Task: estimate the PBE result for Al2Hf (space group Fd-3m).
Answer: Poisson's ratio (Hill average) 0.189, longitudinal speed of sound in a polycrystal 5.732 km/s, transverse speed of sound in a polycrystal 3.549 km/s and elastic Debye temperature 450.0 K

Q: What does PBE give for ordered Al0.5Ga0.5F3 (space group R-3) (remark: without LO-TO splitting)?
A: The top optical phonon is 652 cm-1.

Measurements on SZn (P63mc) find a band gap of 3.85 eV (4H).
Q: What does HSE06 give for 4H-SZn?
A: The theoretical band gap is 3.44 eV.

Q: What does PET-OMat-S (machine-learned potential) give for Pt3CoGeSi3 (space group Pm) (at 16 GPa)?
A: The volume is 13.7 Å³/atom.

Measurements on Br3CsCu (C2221) find a = 7.666, b = 12.776, c = 12.653 Å (diffraction, on the paper's own axes).
Task: estimate the PBEsol result for Br3CsCu (space group C2221).
Answer: lattice constant a 7.515 Å, lattice constant b 12.60 Å, lattice constant c 12.50 Å, density 4.898 g/cm³ and mean distance to the nearest neighbour 2.643 Å

Task: estimate the SevenNet-l3i5 (machine-learned potential) result for ZrAu2 (space group I4/mmm).
Answer: energy of formation -0.58 eV/atom

Task: estimate the HSE06@PBE result for ordered Zn0.5Hg0.5I2 (space group P-4m2) (biaxial ε∥ = +1.2%, (001) plane).
Answer: theoretical smallest direct gap 2.445 eV

Q: What does WC give for HfNbC2 (space group P4/mmm)?
A: The theoretical band gap is 0.00 eV.

Task: estimate the MACE-MPA-0 (machine-learned potential) result for Co2RuNi (space group Cmmm).
Answer: bulk modulus 222 GPa

As measured, O2Zr (monoclinic, P21/c) has a smallest direct gap of 5.3 eV (electron energy loss spectroscopy).
Task: estimate the r2SCAN result for O2Zr (space group C2/m).
Answer: theoretical smallest direct gap 5.162 eV

Experimentally, Mn3Ga (I4/mmm) has an ordered moment of 3 μB (powder, for Mn, neutron diffraction).
Task: estimate the LDA result for Mn3Ga (space group Pm-3n) (remark: not the ground state; doubtful).
Answer: density of states within about 0.2 eV of the Fermi level 1.460 states/eV per atom and largest spin moment on one atom 0.000 μB

Task: estimate the r²SCAN+SOC result for an atomically thin sheet of GaS (under an in-plane biaxial strain of +1.2%).
Answer: ionization energy 6.34 eV

Experiment gives O2Ru (P42/mnm) a formation enthalpy of -72.8 kcal/mol (298 K).
Q: What does MACE-MPA-0 (machine-learned potential) give for modified-fluorite O2Ru?
A: The energy of formation is -1.06 eV/atom.

Task: estimate the PBE+U result for RbNiPbF7 (space group Cmcm).
Answer: largest spin moment on one atom 1.840 μB

Experimentally, unstrained BaTiO3 (P4mm) has an electron mass of 6.5 m_e.
Task: estimate the PBEsol result for cubic BaTiO3 (space group Pm-3m) (-3% biaxial strain in the (110) plane).
Answer: mean electron mass 0.52 m_e

In experiments on unstrained OSn (P4/nmm), the volume is 17.48 Å³/atom (diffraction).
Q: What does PBE+D3(BJ) give for α-OSn (biaxial ε∥ = -2.25%, (001) plane)?
A: The volume is 17.0 Å³/atom.

Q: What does PBEsol give for GeN4Si2 (space group Cc)?
A: The mean electron mass is 0.51 m_e.

Q: What does Stillinger-Weber (force field) give for Cd6S5Se (space group P3m1)?
A: The bulk modulus is 60 GPa.

Task: estimate the r2SCAN result for Al2InN3 (space group P-3m1).
Answer: volume 9.7 Å³/atom

Q: What does r²SCAN+D4 give for KMgSb (space group P4/nmm) (biaxial ε∥ = -3%, (110) plane)?
A: The mean electron mass is 0.29 m_e.

As measured, unstrained V3Pb (Pm-3n) has a volume of 15.04 Å³/atom (diffraction).
Task: estimate the r2SCAN result for V3Pb (space group P63/mmc) (+1% biaxial strain in the (0001) plane).
Answer: volume 16.3 Å³/atom

Q: What does GW (G0W0 from PBE) give for ordered Ga0.5Al0.5N (space group P3m1) (biaxial ε∥ = +1.5%, (0001) plane)?
A: The theoretical smallest direct gap is 3.691 eV.

Task: estimate the WC result for Au2Cl3P3Ta2 (space group Amm2) (with the lattice vectors of Ag2Ta2P3Cl3).
Answer: theoretical band gap 0.00 eV

Q: What does r2SCAN give for ordered Ge0.625Si0.375 (space group Pmm2) ([100] axis strained uniaxially by +0.75%)?
A: The theoretical smallest direct gap is 0.778 eV.

Task: estimate the PBE result for ClNi3SbY2 (space group R3m) (remark: doubtful).
Answer: lattice constant c 14.97 Å

Task: estimate the PBEsol result for Al4CdO7 (space group C2/c).
Answer: mean electron mass 0.39 m_e

When unstrained NaCrSe2 (R-3m) is measured, the saturation moment per atom is 0.75 μB (single crystal, in a saturating field, 2 K, SQUID magnetometry).
Q: What does PW91 give for NaCrSe2 (space group R-3m) (+3% shear strain between [0001] and [1-100])?
A: The net moment is 0.75 μB/atom.

Q: What does rev-vdW-DF2 give for IN2O (space group R-3m)?
A: The density of states within about 0.2 eV of the Fermi level is 0.473 states/eV per atom.

Q: What does rev-vdW-DF2 give for F2HP (space group P212121) (under 1.5 GPa)?
A: The volume is 11.7 Å³/atom.

Q: What does EAM (force field) give for Co3Ni3Pt2 (space group P-4m2) (biaxial ε∥ = +1%, (001) plane)?
A: The energy relative to the unstrained cell is 1.072 meV/atom and the mean in-plane stress, positive in tension is 1.441 GPa.

Task: estimate the rSCAN result for Na2CoNiO4 (space group P-3m1).
Answer: density of states within about 0.2 eV of the Fermi level 0.880 states/eV per atom, spin polarisation near the Fermi level 9.42 % and largest spin moment on one atom 2.585 μB

Q: What does optB86b-vdW give for ORb (space group Immm)?
A: The hole mass (harmonic mean over directions) is 3.017 m_e.